The (010) surface of Cd3Te2S (space group Cc) was studied in DFT-r2SCAN, where its surface energy γ equals 0.3 J/m^2.

Li5Ni3Ti2O10 (space group P-1) was studied in Boltzmann equation in r2SCAN+U, where its average frequency-normalised phonon broadening at 300 K at the r2SCAN+U level equals 2.8 %.

Within DFT-r2SCAN, orthorhombic AlO4RbSi (space group Pna21, no. 33) is found to have a ΔEf of -3.0 eV/atom.

Within r2SCAN0, AlSiO3 (space group P-31m) is found to have a computed band gap of 7.9 eV.

Within r2SCAN+rVV10, spinel AgIn5S8 is found to have a computed band gap of 0.5 eV. Experiment gives AgIn5S8 (alloy, Fd-3m) a band gap of 1.8 eV (optical absorption).

Within perturbation theory (r2SCAN), RhSnS (space group P21/c) is found to have an ε∞ (AMSET input) of 22.6.

Within DFT-r2SCAN, monoclinic GePtSc2 (space group P21/m, no. 11) is found to have an elastic shear modulus of 56 GPa and an E-modulus of 144 GPa.

tetragonal ordered Cd0.5Zn0.5Te (space group I-42d, no. 122) was studied in DFT-HSE06, where its computed min. direct gap equals 1.78 eV, its density equals 5.62 g/cc and its energy relative to competing phases equals 5 meV atom⁻¹.